Computed values

Task: estimate the r2SCAN+rVV10 result for ordered KSb₀.₅As₀.₅ [Amm2, No. 38].
Answer: volume 33.9 Å³ per atom

Q: What does r²SCAN give for HfFeRhAl [F4̄3m, No. 216]?
A: The volume is 14.4 Å³ per atom.

Task: estimate the r²SCAN result for AgSc₅S₈ [F4̄3m, No. 216].
Answer: volume 22.1 Å³ per atom

Q: What does r2SCAN+rVV10 give for Cs₃Rb₂TlCl₆ [C2/m, No. 12]?
A: The volume is 37.5 Å³ per atom.

Q: What does r2SCAN+rVV10 give for CaPbHgCl₆ [P3̄1c, No. 163]?
A: The volume is 28.2 Å³ per atom.

Q: What does r²SCAN give for GdYCu₂O₂S₂ [P4mm, No. 99]?
A: The volume is 15.3 Å³ per atom.

Q: What does r²SCAN give for Cs2CuF5 [P4/mmm]?
A: The volume is 21.2 Å³ per atom.

Task: estimate the r²SCAN result for Pd₂NiSn [P4/mmm, No. 123].
Answer: volume 14.9 Å³ per atom

Task: estimate the r2SCAN+rVV10 result for C₄H₁₀CuN₁₂ [P2₁/c, No. 14].
Answer: volume 8.5 Å³ per atom
Measurements on it find a volume of 8.77 Å³/atom (90 K, diffraction).

Q: What does r2SCAN+rVV10 give for K2SmYS4 [P2/m]?
A: The volume is 26.1 Å³ per atom.

Q: What does r²SCAN give for Ca₃Pd₂Au [P4/mmm, No. 123]?
A: The volume is 22.2 Å³ per atom.

Q: What does r²SCAN give for Hf2Ni2Pd2InAl [P-4m2]?
A: The volume is 15.8 Å³ per atom.

Task: estimate the r²SCAN result for CaYNi4Sn2 [P-6m2].
Answer: volume 18.6 Å³ per atom

Task: estimate the r2SCAN+rVV10 result for K₂HfCl₈ [C2/m, No. 12].
Answer: volume 31.5 Å³ per atom

Q: What does r²SCAN give for La₃Rh₇Pd₂ [R3̄m, No. 166]?
A: The volume is 18.2 Å³ per atom.

Q: What does r²SCAN give for CaCu₂AgAl₂ [Cmmm, No. 65]?
A: The volume is 17.2 Å³ per atom.

Q: What does r²SCAN give for Hf₂Ti₄Ga₃N₃ [C2/c, No. 15]?
A: The volume is 13.6 Å³ per atom.

Task: estimate the r2SCAN+U result for Cs2Mn(CO3)2 [R-3m].
Answer: volume 15.8 Å³ per atom

Q: What does r2SCAN+rVV10 give for CaHI2 [C2/m]?
A: The volume is 33.4 Å³ per atom.

Task: estimate the r2SCAN+rVV10 result for LaY2ScS6 [R3].
Answer: volume 25.0 Å³ per atom

Task: estimate the r²SCAN result for Ti₆CP₂ [C2/m, No. 12].
Answer: volume 14.1 Å³ per atom

Task: estimate the r²SCAN result for Yb₂PtGe₆ [Amm2, No. 38].
Answer: volume 20.2 Å³ per atom

Q: What does r²SCAN give for Sr5AuIn4 [P4/mmm]?
A: The volume is 32.2 Å³ per atom.

Task: estimate the r²SCAN result for Ba₆AgAu₂ [Pnnm, No. 58].
Answer: volume 50.0 Å³ per atom

Q: What does r2SCAN+U give for Mg₆ZnMnO₈ [P4/mmm, No. 123]?
A: The volume is 9.6 Å³ per atom.

Q: What does r²SCAN give for TaVRu₂Sb₂ [Pm, No. 6]?
A: The volume is 18.8 Å³ per atom.

Q: What does r²SCAN give for YVRu₂ [P4/mmm, No. 123]?
A: The volume is 16.4 Å³ per atom.

Task: estimate the r2SCAN+U+rVV10 result for NiMn3O8 [R-3m].
Answer: volume 10.3 Å³ per atom

Task: estimate the r²SCAN result for Sc₂ZrZn₅ [Amm2, No. 38].
Answer: volume 17.3 Å³ per atom

Task: estimate the r²SCAN result for Na₂Ca₃PaS₆ [C2/m, No. 12].
Answer: volume 23.1 Å³ per atom

Q: What does r2SCAN+rVV10 give for TlEu₂Se₃ [Immm, No. 71]?
A: The volume is 28.9 Å³ per atom.

Task: estimate the r2SCAN+rVV10 result for KTl₂Cu₂Br₇ [I4/mmm, No. 139].
Answer: volume 27.8 Å³ per atom